Calculated properties

According to PBE0-1/3, orthorhombic MnTe (Cmc2$_1$) has a calculated band gap E$_g$ of 4.25 eV. As measured, MnTe (P63/mmc) has a band gap of 1.3 eV (roughly, an indirect gap, at liquid-helium temperature, on a bulk sample).
According to GGA-PBEsol, Pb7STe6 (R-3m) has an average volume per atom of 32.2 Å³ per atom.